Task: estimate the r²SCAN result for Ba2SrLa3N3O3 (Cm).
Answer: mass density 6.207 g/cm3, average nearest-neighbour interatomic distance 2.539 Å, length of lattice vector a 6.541 Å, lattice constant b 11.41 Å, lattice constant c 6.580 Å and conventional unit cell angle β 108.8 deg

Q: What does PBEsol give for the indium gallium aluminum antimonide InGa2Al3Sb6 (Pmm2, #25)?
A: The aggregate compressional wave velocity VP is 4.236 km s⁻¹, the transverse wave speed cT in a polycrystalline solid is 2.385 km s⁻¹ and the θD from the mean sound velocity is 254.8 K.

Q: What does PBEsol give for Ce2Mn2SiGe (P4mm, #99)?
A: The cell volume per atom is 18.2 A^3/atom.

Q: What does PET-MAD-S 1.6 (machine-learned potential) give for the sodium gallium arsenide NaGaAs (C2/m, #12) (remark: without LO-TO splitting)?
A: The ω_max(Γ) is 261 cm⁻¹.

Q: What does HSE06 give for WPtHg intermetallic (P4/nmm, #129) (in the unit cell of WPtAg)?
A: The computed bandgap energy is 0.00 eV.

Task: estimate the HSE06 result for Ba3AlO (Pm-3m) (on the lattice of Ba3InO).
Answer: computed bandgap energy 0.00 eV

Q: What does r2SCAN+D3(BJ) give for C2H3AgClN (P21/m)?
A: The minimum first-shell distance around Cl is 2.389 Å.

Task: estimate the PBEsol result for Na2Ga2SSe3 (C2, #5).
Answer: cell volume per atom 25.1 A^3/atom

Task: estimate the PET-OMAD-S (machine-learned potential) result for Ga2AlPAs2 (Imm2).
Answer: E_form -0.38 eV atom⁻¹

Task: estimate the PBEsol result for the indium aluminum phosphide InAlP2 (P-4m2, #115) (at a pressure of 1.5 GPa) (remark: without LO-TO splitting).
Answer: ω_max(Γ) 430 cm⁻¹

Q: What does HSE06 give for the copper nickel oxide Cu2NiO2 (R-3m, #166) (remark: doubtful: it relaxed to a cell whose proportions differ from the given one's by over 8%)?
A: The DOS within ~0.2 eV of EF is 0.209 states/eV per atom, the spin polarisation of the electronic states near the Fermi level is 77.56 % and the highest spin moment of any atom is 1.681 μB.

Q: What does PET-MAD-S 1.6 (machine-learned potential) give for Ir5Pt intermetallic (Cmmm, #65) (+1% biaxial strain parallel to (001))?
A: The cell volume per atom is 14.6 A^3/atom.

Q: What does r²SCAN give for the titanium niobium nitride TiNbN2 (I41/amd, #141)?
A: The cell volume per atom is 10.1 A^3/atom.

Q: What does r²SCAN give for Hg3ZnSTe3 (R3m) (+1.2% biaxial strain in the (11-20) plane) (remark: without LO-TO splitting)?
A: The ω_max(Γ) is 262 cm⁻¹.

Experimentally, unstrained SrTiO3 (Pm-3m) has a volume of 11.85 Å³/atom (diffraction).
Q: What does PET-MAD-S 1.6+D3(BJ) (machine-learned potential) give for strontium titanate (SrTiO3) (P21/m, #11) (-1.5% uniaxial deformation along [001])?
A: The cell volume per atom is 16.1 A^3/atom.

Q: What does r2SCAN+rVV10+SOC give for Ga4SeS3 (Cm)?
A: The cell volume per atom is 22.4 A^3/atom.

Q: What does PET-OMat-S (machine-learned potential) give for Zr2Sn intermetallic (P4/nmm, #129)?
A: The cell volume per atom is 23.1 A^3/atom.

Q: What does HSE06 give for the calcium thorium sulfide Ca2ThS4 (Cmmm, #65)?
A: The computed bandgap energy is 3.33 eV.

Task: estimate the PBEsol result for Ta8Ir intermetallic (I4/mmm, #139).
Answer: DOS within ~0.2 eV of EF 0.858 states/eV per atom

Task: estimate the PET-OMAD-S (machine-learned potential) result for Rh3In4 intermetallic (Cmmm, #65).
Answer: shear modulus (VRH average) 52.07 GPa, aggregate Young's modulus Y (VRH) 138.1 GPa, Poisson's ratio (Voigt–Reuss–Hill average) 0.327, aggregate compressional wave velocity VP 4.483 km s⁻¹, transverse wave speed cT in a polycrystalline solid 2.275 km s⁻¹ and θD from the mean sound velocity 289.1 K

Q: What does LDA give for the cadmium strontium oxide Cd2SrO3 (P-3m1, #164)?
A: The E_form is -1.86 eV atom⁻¹.

Q: What does HSE06 give for Ti3MoAl4 intermetallic (C2, #5)?
A: The computed bandgap energy is 0.00 eV.

Task: estimate the HISS result for the barium aluminum telluride Ba2AlTe4 (P21/m, #11).
Answer: DOS within ~0.4 eV of EF 0.057 states/eV per atom

Experimentally, unstrained HfS2 (P-3m1) has a refractive index of 2.49.
Q: What does G0W0+BSE give for 1T-HfS2 (P-3m1) (+1.5% biaxial strain in the (0001) plane)?
A: The Eb^exc of the direct-exciton ground state is 0.262 eV, the energy of the first bright exciton is 2.756 eV and the refractive index at λ = 589 nm from the Bethe–Salpeter equation is 3.124.